DFT results

* orthorhombic Ti3HfC2N2 (Pmm2, #25): revTPSS (remark: doubtful: it includes the strain energy of another functional's geometry) energy of formation -1.44 eV per atom
* cubic Co4NbTi (F-43m, #216): r2SCAN (remark: doubtful) energy of formation -0.14 eV per atom
* rhombohedral ScNaF4 (R-3m, #166): rSCAN energy of formation -3.83 eV per atom
* tetragonal GaAgO2 (I-42d, #122): MACE-MPA-0 (machine-learned potential) energy of formation -1.31 eV per atom
* rhombohedral Pb2NBr (R-3m, #166): PET-MAD-S 1.6 (machine-learned potential) energy of formation -0.13 eV per atom
* monoclinic Ru2PS2Br (P21, #4): r2SCAN+SOC (remark: doubtful: it includes the strain energy of another functional's geometry) energy of formation -0.48 eV per atom
* HfZrO4 (I41/a): PW91 (remark: doubtful: it includes the strain energy of another functional's geometry) energy of formation -3.57 eV per atom
* CaTiPd4P4 (C2/m): revTPSS (remark: doubtful: it includes the strain energy of another functional's geometry) energy of formation -0.66 eV per atom
* monoclinic Zn2SeTe (P2, #3): r2SCAN (remark: doubtful: it includes the strain energy of another functional's geometry) energy of formation -0.51 eV per atom
* tetragonal GeBiSbTe4 (I-4m2, #119): PET-OMat-S (machine-learned potential) energy of formation -0.04 eV per atom
* tetragonal TiZrO4 (I-4m2, #119): PBEsol energy of formation -3.30 eV per atom [measured: TiZrO4 (alloy, Pbcn): formation enthalpy -2024 kJ/mol (298 K, oxide-melt solution calorimetry)]
* hexagonal MnBe3RbF9 (P-6c2, #188): PBE+U energy of formation -3.41 eV per atom
* trigonal Ga2InScO6 (P-3m1, #164): PBE energy of formation -2.20 eV per atom
* hexagonal CuTa (P63/mmc, #194): PET-OMat-S (machine-learned potential) energy of formation 0.62 eV per atom
* monoclinic AlGaIn2Sb4 (Cm, #8): PET-MAD-S 1.6+D3(BJ) (machine-learned potential) energy of formation -0.20 eV per atom
* LaAgSe2 (P212121): PBEsol energy of formation -1.24 eV per atom
* NaCuI2O6 (Pc): PBEsol energy of formation -0.67 eV per atom
* monoclinic Pb4SSeTe2 (C2/m, #12): PET-OMAD-S (machine-learned potential) energy of formation -0.45 eV per atom
* hexagonal SnLi8O6 (P63cm, #185): PBEsol energy of formation -1.88 eV per atom
* monoclinic Al3InZn2O8 (Cm, #8): SCAN (remark: doubtful: it includes the strain energy of another functional's geometry) energy of formation -2.58 eV per atom
* cubic MnCu3KS4 (P-43m, #215): PBEsol energy of formation -0.44 eV per atom
* orthorhombic AlGaLuN3 (Imm2, #44): RPBE energy of formation -0.66 eV per atom
* trigonal GaIn3Se4 (P3m1, #156): LDA (remark: doubtful: it includes the strain energy of another functional's geometry) energy of formation -0.47 eV per atom
* monoclinic Al2Ga5InN8 (Cm, #8): PBE+D3(BJ) (remark: doubtful: it includes the strain energy of another functional's geometry) energy of formation -0.64 eV per atom
* monoclinic NiPb2B2O6 (P21/c, #14): PBE+U energy of formation -2.06 eV per atom
* tetragonal Lu2ZnO4 (I4/mmm, #139): MACE-MPA-0 (machine-learned potential) energy of formation -2.76 eV per atom
* tetragonal Hg3MgSeTe3 (P4/mmm, #123): MACE-MPA-0 (machine-learned potential) energy of formation -0.24 eV per atom
* In2GaAlAs4 (Pmm2): PET-OMAD-S (machine-learned potential) energy of formation -0.27 eV per atom
* orthorhombic Pt3PbS4 (Pmmm, #47): PET-OMat-S (machine-learned potential) energy of formation -0.32 eV per atom
* tetragonal InMgAg4La2 (P4/mmm, #123): revPBE (remark: doubtful: it includes the strain energy of another functional's geometry) energy of formation -0.28 eV per atom
* trigonal Pt3Se4Te2 (P-3m1, #164): PBE+D3(BJ) energy of formation -0.36 eV per atom
* trigonal HfW5CN5 (P3m1, #156): PET-OMAD-S (machine-learned potential) energy of formation -0.25 eV per atom